Simulation summary

According to PET-MAD-S 1.6 (machine-learned potential), BeHfP₂ in No. 160 (at 1 GPa) has a mean atomic volume of 20 Å³ per atom.

According to DFT (PBE), NiPt₃Si₄ in No. 6 (-2% biaxial strain in the (010) plane) has a mean atomic volume of 14 Å³ per atom.

According to DFT (PBEsol), AsFe₄Sb in No. 99 has a mean atomic volume of 14 Å³ per atom.

At the PET-OMAD-S (machine-learned potential) level, Al₂GaIn₄P₇ in No. 160 (at 0.5 GPa) shows a mean atomic volume of 23 Å³ per atom.

According to SevenNet-l3i5 (machine-learned potential), O₄TaTi in No. 115 has a mean atomic volume of 10 Å³ per atom.

According to DFT (PBEsol), HfNb2N3 in I4/mmm (-2% uniaxial strain along [001]) has a mean atomic volume of 11 Å³ per atom.

According to SevenNet-l3i5 (machine-learned potential), CdO₄SnZn in No. 51 has a mean atomic volume of 13 Å³ per atom.

According to PET-OMat-S (machine-learned potential), Hg₂S₂Se₃Zn₃ in No. 160 has a mean atomic volume of 25 Å³ per atom.

At the EAM (force field) level, CoCuTi₂ in No. 123 (+1% uniaxial strain along [100]) shows a mean atomic volume of 14 Å³ per atom.

According to r2SCAN+D3(BJ)-ATM, AgLaOSe in No. 156 has a mean atomic volume of 23 Å³ per atom.

According to r2SCAN meta-GGA, Mn2Pt3Ni3 in P4mm has a mean atomic volume of 13 Å³ per atom.

Experimentally, unstrained SiC (F-43m) has a volume of 10.35 Å³/atom (diffraction). At the PET-OMAD-S (machine-learned potential) level, 3C-carborundum (-3% biaxial strain in the (111) plane) shows a mean atomic volume of 10 Å³ per atom.

At the DFT (PBE) level, CdHgSSe in No. 156 (+1.5% uniaxial strain along [11-20]) shows a mean atomic volume of 29 Å³ per atom.

At the MACE-MPA-0 (machine-learned potential) level, Al₃GaO₆ in No. 8 shows a mean atomic volume of 10 Å³ per atom.

Experimentally, MoAs2 (C2) has a volume of 16.77 Å³/atom (diffraction). At the DFT (PBEsol) level, MoAs₂ (molybdenum diarsenide) in No. 12 shows a mean atomic volume of 17 Å³ per atom.

At the LAK level, Al₂CoRu in No. 123 shows a mean atomic volume of 13 Å³ per atom.

According to SevenNet-0 (machine-learned potential), AlAs₅Ga₆P₂ in No. 160 has a mean atomic volume of 23 Å³ per atom.

At the DFT (PBE) level, ZrTiNbN3 in Imm2 shows a mean atomic volume of 11 Å³ per atom.

At the vdW-DF2 level, AlBiO₆Sr₂ in No. 123 shows a mean atomic volume of 15 Å³ per atom.

According to DFT (PBE), Ga3P2N in Cc (-0.8% uniaxial strain along [010]) has a mean atomic volume of 17 Å³ per atom.

According to DFT (PBE), Hg₃S₂Se in No. 156 has a mean atomic volume of 28 Å³ per atom.

According to PET-MAD-S 1.6 (machine-learned potential), O₅Sn₂W in No. 12 has a mean atomic volume of 17 Å³ per atom.

Experiment gives CdS (F-43m) a volume of 24.81 Å³/atom (diffraction). At the PET-OMat-S (machine-learned potential) level, zinc-blende cadmium monosulfide shows a mean atomic volume of 26 Å³ per atom.

According to DFT (PBEsol), Fe₃NV in No. 123 (remark: doubtful) has a mean atomic volume of 10 Å³ per atom.